Simulation summary

Q: What does DFT-PBEsol give for Ni3Al4 (R-3m) (+2.25% shear strain between [0001] and [1-100])?
A: The average DOS within approximately ±0.2 eV of the Fermi level is 0.569 states/eV per atom, the E_strain is 1.264 meV/atom and the shear stress τ is 1.410 GPa.

Q: What does optB88-vdW give for monoclinic Na6ZnGe2 (C2/m)?
A: The average DOS within approximately ±0.2 eV of the Fermi level is 0.084 states/eV per atom.

Task: estimate the DFT-PBEsol result for Li2F (P-3m1).
Answer: average DOS within approximately ±0.2 eV of the Fermi level 0.134 states/eV per atom, Hill shear modulus 19.57 GPa, Hill Young's modulus EH 49.30 GPa, C11 83.58 GPa, C12 20.11 GPa and C13 -0.54 GPa

Task: estimate the GFN1-xTB (tight binding) result for MoPtSe4 (C2/m) (remark: doubtful: it relaxed to a cell whose proportions differ from the given one's by over 8%).
Answer: average DOS within approximately ±0.2 eV of the Fermi level 0.790 states/eV per atom

Q: What does optB86b-vdW give for monoclinic ZrTi3Si3Ge (Pm)?
A: The average DOS within approximately ±0.2 eV of the Fermi level is 0.294 states/eV per atom.

Q: What does optB88-vdW give for trigonal InScMn2O6 (P-3m1) (spins alternating (0001) planes)?
A: The average DOS within approximately ±0.2 eV of the Fermi level is 0.143 states/eV per atom and the maximum local spin moment is 3.361 μ_B.

Q: What does DFT (LDA) give for rhombohedral PtNiTe2 (R3m) (+2.25% biaxial strain in the (0001) plane, other dimensions held)?
A: The average DOS within approximately ±0.2 eV of the Fermi level is 0.565 states/eV per atom, the average Fermi velocity is 6.123 10⁵ m/s, the E_strain is 13.88 meV/atom and the average in-plane stress (tensile positive) is 4.619 GPa.

Q: What does DFT-PBEsol give for SnP (I4mm)?
A: The average DOS within approximately ±0.2 eV of the Fermi level is 0.259 states/eV per atom and the average Fermi velocity is 13.13 10⁵ m/s.

Task: estimate the DFT-PBE result for B2 CoGa (Pm-3m) (-2.4% uniaxial strain along [110]).
Answer: average DOS within approximately ±0.2 eV of the Fermi level 0.579 states/eV per atom, average Fermi velocity 2.962 10⁵ m/s, E_strain 2.581 meV/atom and stress along the uniaxial loading direction (positive for tension) -2.962 GPa

Q: What does DFT (LDA) give for tetragonal VO2 (vanadium dioxide) (P4_2/mnm) (on the lattice of NbO2)?
A: The average DOS within approximately ±0.2 eV of the Fermi level is 0.725 states/eV per atom, the spin polarization P close to the Fermi level is 89.65 % and the maximum local spin moment is 0.837 μ_B.

Q: What does DFT-PBEsol give for Ti4Si3Ge (P2/m)?
A: The average DOS within approximately ±0.2 eV of the Fermi level is 0.519 states/eV per atom.

Task: estimate the DFT-r2SCAN result for hexagonal TiSSe (P6_3mc) (remark: doubtful).
Answer: average DOS within approximately ±0.2 eV of the Fermi level 0.133 states/eV per atom

Q: What does DFT-r2SCAN give for SnSi2 (I4/mmm)?
A: The average DOS within approximately ±0.2 eV of the Fermi level is 0.448 states/eV per atom and the average Fermi velocity is 12.26 10⁵ m/s.

Task: estimate the DFT-PBE result for FeB-type YPt (Pnma) (-2.4% uniaxial strain along [001]).
Answer: average DOS within approximately ±0.2 eV of the Fermi level 0.575 states/eV per atom

Task: estimate the DFT (LDA) result for monoclinic HfPtSe2Te2 (P2/m) (at 4 GPa).
Answer: average DOS within approximately ±0.2 eV of the Fermi level 0.311 states/eV per atom

Task: estimate the DFT-r2SCAN result for NiAs-type niobium monosulfide (P6_3/mmc) (+2% biaxial strain in the (0001) plane).
Answer: average DOS within approximately ±0.2 eV of the Fermi level 0.654 states/eV per atom, average Fermi velocity 5.358 10⁵ m/s, E_strain 9.831 meV/atom and average in-plane stress (tensile positive) 5.424 GPa

Q: What does PW91 give for orthorhombic WRuIrCo (Pmmm)?
A: The average DOS within approximately ±0.2 eV of the Fermi level is 0.524 states/eV per atom and the average Fermi velocity is 4.725 10⁵ m/s.

Q: What does DFT-r2SCAN give for hexagonal Zr2CSe (P6_3/mmc) (on the lattice of Zr2CS)?
A: The average DOS within approximately ±0.2 eV of the Fermi level is 0.178 states/eV per atom.

Q: What does TPSS give for C40 vanadium disilicide (P6_422)?
A: The average DOS within approximately ±0.2 eV of the Fermi level is 0.568 states/eV per atom.

Task: estimate the DFT-r2SCAN result for Cs2TiPCl (P-6m2).
Answer: average DOS within approximately ±0.2 eV of the Fermi level 0.536 states/eV per atom, spin polarization P close to the Fermi level 83.53 % and maximum local spin moment 1.323 μ_B

Q: What does DFT (LDA) give for tetragonal LaMn2Ge2 (I4/mmm) (-4.5% biaxial strain in the (001) plane)?
A: The average DOS within approximately ±0.2 eV of the Fermi level is 0.643 states/eV per atom, the spin polarization P close to the Fermi level is 12.84 %, the maximum local spin moment is 1.768 μ_B, the E_strain is 41.04 meV/atom and the average in-plane stress (tensile positive) is -8.419 GPa.
In experiments on unstrained LaMn2Ge2 (I4/mmm), the ordered moment is 3 μB (for Mn, 2 K, neutron diffraction).

Q: What does DFT-PBEsol give for hexagonal TaV4N5 (P-6m2) (remark: doubtful)?
A: The average DOS within approximately ±0.2 eV of the Fermi level is 0.142 states/eV per atom.

Task: estimate the DFT-r2SCAN result for δ-hafnium nitride.
Answer: average DOS within approximately ±0.2 eV of the Fermi level 0.291 states/eV per atom and average Fermi velocity 11.26 10⁵ m/s

Q: What does revTPSS give for rhombohedral NbReS2Se2 (R3m) (remark: doubtful: the average over energy may be far from the value at the Fermi level itself, and can even change the other way)?
A: The average DOS within approximately ±0.2 eV of the Fermi level is 0.654 states/eV per atom.